r2SCAN+rVV10 run on Bi2AsSe (R-3m) finished: bulk modulus = 68 GPa
r2SCAN+rVV10 run on tetragonal lanthanum bismuth antimonide (LaBiSb) (P4/nmm) finished: bulk modulus = 58 GPa
r2SCAN+U run on monoclinic zinc vanadium oxide (Zn2V4O9) (C2/m) finished: bulk modulus = 185 GPa
DFT-r2SCAN run on Pb2O3 (P21/c) finished: bulk modulus = 78 GPa
DFT-r2SCAN run on orthorhombic barium palladium arsenide (BaPdAs2) (Cmcm) finished: bulk modulus = 71 GPa
r2SCAN+rVV10 run on rhombohedral mercury zinc selenide (Hg4ZnSe5) (R3m) finished: bulk modulus = 55 GPa
r2SCAN+rVV10 run on Sb2TeSe2 (Pnma) finished: bulk modulus = 28 GPa
DFT-r2SCAN run on hexagonal Lu-Pt-In compound LuPtIn (P-62m) finished: bulk modulus = 118 GPa
DFT-r2SCAN run on rhombohedral calcium tantalum nitride (CaTaN2) (R-3m) finished: bulk modulus = 215 GPa
r2SCAN+U run on tetragonal cadmium cobalt iron oxide (Cd3CoFe8O16) (P-4m2) finished: bulk modulus = 173 GPa
DFT-r2SCAN run on orthorhombic GaTmO3 finished: bulk modulus = 209 GPa
DFT-r2SCAN run on Mn2SiO4 olivine finished: bulk modulus = 130 GPa; vs observed: bulk modulus = 129.8 GPa (single crystal, 295 K, Brillouin spectroscopy)
r2SCAN+D4 run on rhombohedral Y2GeI2 (R-3m) finished: bulk modulus = 24 GPa
DFT-r2SCAN run on rock-salt BaO (Fm-3m) finished: bulk modulus = 76 GPa; vs observed: bulk modulus = 66.2 GPa (halite, isothermal)
DFT-r2SCAN run on MgCd2Se3 (Cc) finished: bulk modulus = 51 GPa
DFT-r2SCAN run on La4Au3Ge (Pmm2) finished: bulk modulus = 67 GPa
r2SCAN+rVV10 run on trigonal AlSiTe3 (P-31m) finished: bulk modulus = 30 GPa
DFT-r2SCAN run on orthorhombic Ga2GeO5 (Pnnm) finished: bulk modulus = 132 GPa
DFT-r2SCAN run on tetragonal Sc-Ni-Rh compound Sc4NiRh (I422) finished: bulk modulus = 93 GPa
DFT-r2SCAN run on rhombohedral Ta-Mn-Al compound Ta2MnAl3 (R-3m) finished: bulk modulus = 161 GPa
DFT-r2SCAN run on tetragonal titanium aluminum germanide (TiAlGe) (I4_1/amd) finished: bulk modulus = 119 GPa
DFT-r2SCAN run on hexagonal barium strontium niobium oxide (Ba3SrNb2O9) (P6_3/m) finished: bulk modulus = 90 GPa
DFT-r2SCAN run on tetragonal Ca-Nb-Tc compound CaNb2Tc3 (P4/mmm) finished: bulk modulus = 140 GPa
r2SCAN+U run on rhombohedral chromium niobium oxide (Cr2Nb2O11) (R-3m) finished: bulk modulus = 38 GPa